{"formula": "cubic ZrCo2", "sg": "Fd-3m", "xc": "revTPSS", "electronic density of states near the Fermi level (within about 0.2 eV) [states/eV per atom]": 1.225}
{"formula": "fcc platinum", "xc": "DFT (PBEsol)", "electronic density of states near the Fermi level (within about 0.2 eV) [states/eV per atom]": 1.867, "mean carrier speed at the Fermi energy [10⁵ m/s]": 4.155}
{"formula": "cubic BaF2", "sg": "Fm-3m", "xc": "revPBE", "frequency of the lowest Γ-point optical mode (negative values denote imaginary frequencies) [cm^-1]": 150.6}
{"formula": "Mn2PCl", "sg": "R3m", "xc": "PET-OMat-S (machine-learned potential)", "remark": "doubtful: it relaxed to a cell whose proportions differ from the given one's by over 8%", "ΔH_f [eV atom⁻¹]": -0.38}
{"formula": "rock-salt tin monosulfide", "sg": "Fm-3m", "xc": "DFT (PBEsol)", "Hill-averaged shear modulus G_H [GPa]": 32.59, "modulus of elasticity (Hill average) [GPa]": 83.05, "C11 [GPa]": 154.3, "C12 [GPa]": 14.78, "C44 [GPa]": 18.49, "Hill-averaged Poisson ratio": 0.274, "experiment": "SnS (Pnma): shear modulus 23.1 GPa (at room temperature, from the speeds of sound, on a sintered polycrystal), Young's modulus 39.6 GPa (ultrasonic pulse echo), Poisson's ratio 0.251 (polycrystal, 97% dense, ultrasonic longitudinal and transverse speeds)"}
{"formula": "rhombohedral YScB2S6", "sg": "R-3", "xc": "revTPSS", "reciprocal of the direction-averaged inverse hole effective mass [m0]": 0.625}
{"formula": "rhombohedral Ru2CoNi", "sg": "R-3m", "xc": "DFT (PBEsol)", "lattice constant a [Å]": 2.584, "c [Å]": 24.84, "mass per unit volume [g/cc]": 11.09, "average nearest-neighbor distance ⟨d_NN⟩ [Å]": 2.541, "d_min(Co–first shell) [Å]": 2.531, "largest Co–ligand distance in the first coordination shell [Å]": 2.584}
{"formula": "rhombohedral CaFe2HfO6", "sg": "R32", "xc": "DFT (PBEsol)", "ΔH_f [eV atom⁻¹]": -2.23}
{"formula": "SnS2", "case": "sheet, +4% uniaxial strain along a shortest lattice vector, other dimensions held", "xc": "r²SCAN+D3(BJ)", "calculated energy gap [eV]": 1.78}
{"formula": "monoclinic Na2LiCo3O6", "sg": "C2/m", "case": "+1.5% biaxial strain in the (001) plane", "xc": "DFT (PBE)", "calculated min. direct gap [eV]": 0.902}
{"formula": "tetragonal AlGaAs2", "sg": "P-4m2", "case": "on the lattice of AlGaP2", "xc": "DFT (PBE)", "frequency of the lowest Γ-point optical mode (negative values denote imaginary frequencies) [cm^-1]": 61.93, "ε_∞ (isotropic average)": 10.43, "directionally averaged long-wavelength refractive index": 3.229}
{"formula": "trigonal In4Te2SeS", "sg": "P3m1", "case": "+0.75% biaxial strain in the (0001) plane", "xc": "PET-MAD-S 1.6+D3(BJ) (machine-learned potential)", "cell volume per atom [Å3/atom]": 31.7}
{"formula": "monoclinic SnHgSeTe", "sg": "Pm", "xc": "PET-OMat-S (machine-learned potential)", "remark": "without LO-TO splitting", "ω_max(Γ) [cm^-1]": 113}
{"formula": "β-NaFeO2-type magnesium silicon nitride", "xc": "PBE0@PBE", "calculated min. direct gap [eV]": 6.472, "experiment": "MgSiN2 (Pna21): smallest direct gap 6.35 eV (film, optical transmittance)"}
{"formula": "GeBi2Te4", "case": "sheet", "xc": "WC", "remark": "doubtful", "electron affinity χ [eV]": 4.77}
{"formula": "InGaTe2", "case": "freestanding sheet", "xc": "DFT (PBE)", "remark": "doubtful", "ionization potential (IP) [eV]": 5.41}
{"formula": "rhombohedral Pb3Ge7", "sg": "R3m", "xc": "DFT (PBEsol)", "mass per unit volume [g/cc]": 6.705, "average nearest-neighbor distance ⟨d_NN⟩ [Å]": 2.568, "lattice constant a [Å]": 4.270, "c [Å]": 53.17, "mean distance d_avg of the 4 nearest atoms from the Pb site [Å]": 2.694}
{"formula": "monoclinic ZrPtS4", "sg": "P2/m", "case": "-2% biaxial strain in the (100) plane", "xc": "rev-vdW-DF2", "reciprocal of the direction-averaged inverse hole effective mass [m0]": 0.559, "E_strain [meV atom⁻¹]": 7.714, "average of the two in-plane principal stresses (tension taken as positive) [GPa]": -3.098}
{"formula": "L21 FeCo2Ge", "xc": "DFT (PBE)", "magnetization M [μ_B/atom]": 1.37, "experiment": "saturation moment per atom 1.525 μB (polycrystal, magnetometry)"}
{"formula": "GaTe (gallium telluride)", "case": "freestanding sheet", "xc": "rSCAN", "frequency of the lowest Γ-point optical mode (negative values denote imaginary frequencies) [cm^-1]": 46.70}
{"formula": "orthorhombic Sr2PdAu3Ge4", "sg": "Ibam", "case": "Ibam order with 50% unlike pairs", "xc": "r2SCAN meta-GGA", "ΔH_f [eV atom⁻¹]": -0.58}
{"formula": "CdZnGa4O8", "sg": "F-43m", "case": "on the lattice of CdZnIn4O8", "xc": "DFT (PBEsol)", "average nearest-neighbor distance ⟨d_NN⟩ [Å]": 2.134, "mean distance d_avg of the 6 nearest atoms from the Ga site [Å]": 2.126}
{"formula": "ScAlO3", "sg": "R32", "case": "R32 order with 88% unlike pairs", "xc": "DFT (PBE)", "reciprocal of the direction-averaged inverse hole effective mass [m0]": 1.268}
{"formula": "hexagonal Cs6Se2ICl", "sg": "P-6m2", "xc": "RPBE", "calculated min. direct gap [eV]": 1.983}